Crystal & Space group & Functional & Volume [A^3/atom] & experimental value \\
\hline
Pb$_{2}$NpTeO$_{8}$ & No. 14 & r²SCAN & 14.8 & - \\
NaZr$_{4}$S$_{8}$ & No. 166 & r2SCAN+rVV10 & 23.4 & - \\
CrRh$_{6}$Al & No. 123 & r²SCAN & 13.6 & - \\
Ru$_{6}$AlSi$_{5}$ & No. 71 & r²SCAN & 12.4 & - \\
Sr2Pd5Si4 & Cmce & r²SCAN & 18.9 & - \\
Ca$_{3}$Ni$_{2}$In$_{7}$ & No. 65 & r²SCAN & 24.1 & - \\
CoSc$_{2}$IO$_{8}$ & No. 65 & r²SCAN & 11.4 & - \\
Y$_{2}$RhPt$_{3}$Ge$_{4}$ & No. 115 & r²SCAN & 18.1 & - \\
Cs$_{2}$LiAu$_{3}$F$_{12}$ & No. 148 & r²SCAN & 17.1 & - \\
C2H14F4N2O2V & P-1 & r2SCAN+U+rVV10 & 7.7 & volume = 8.27 Å³/atom (125 K, diffraction) \\
SrNb$_{3}$Se$_{6}$ & No. 193 & r2SCAN+rVV10 & 24.8 & - \\
LiTaOsSi & No. 216 & r²SCAN & 13.8 & - \\
MgRhCu$_{2}$ & No. 123 & r²SCAN & 13.2 & - \\
CaY$_{2}$Pd & No. 63 & r²SCAN & 29.1 & - \\
FeAu2InO6 & C2/c & r2SCAN+U & 12.1 & - \\
C$_{7}$H$_{7}$CuNO$_{6}$ & No. 15 & r2SCAN+rVV10 & 8.9 & volume = 9.90 Å³/atom (298 K, diffraction) \\
ordered BBr$_{0.5}$Cl$_{2.5}$ & No. 6 & r2SCAN+rVV10 & 25.8 & - \\
Zr$_{3}$CuN & No. 63 & r²SCAN & 16.6 & - \\
NaFe2Br8 & P-1 & r2SCAN+U+rVV10 & 31.8 & - \\
SrMg2Bi2 & I4/mmm & r2SCAN+rVV10 & 30.6 & - \\
ordered Ba$_{0.75}$Sr$_{0.25}$B$_{6}$ & No. 123 & r²SCAN & 10.9 & - \\
V$_{2}$Pd$_{9}$Zn & No. 123 & r²SCAN & 14.5 & - \\
LiTl$_{2}$LaBr$_{6}$ & No. 14 & r2SCAN+rVV10 & 32.0 & - \\
Sr$_{2}$NpPuO$_{6}$ & No. 14 & r2SCAN+U & 15.8 & - \\
Tl$_{2}$Cu$_{3}$PdF$_{12}$ & No. 5 & r2SCAN+U & 15.7 & - \\
Ag$_{3}$PoF$_{7}$ & No. 8 & r²SCAN & 15.4 & - \\
V$_{3}$Rh$_{6}$Ga & No. 11 & r²SCAN & 13.6 & - \\
Cu2HfTe2Se & C2/m & r²SCAN & 24.2 & - \\
Ba$_{2}$CuIn$_{4}$Ga$_{3}$ & No. 115 & r²SCAN & 25.6 & - \\
MgNi$_{2}$Sn & No. 194 & r²SCAN & 14.8 & MgNi2Sn (Fm-3m): volume = 14.17 Å³/atom (diffraction) \\
BaAl$_{2}$Ge$_{2}$O$_{8}$ & No. 14 & r²SCAN & 15.3 & BaAl2Ge2O8 (C2/c): volume = 15.11 Å³/atom (diffraction) \\
Cs$_{8}$Ga$_{5}$H$_{15}$ & No. 203 & r²SCAN & 23.0 & volume = 23.18 Å³/atom (298 K, diffraction) \\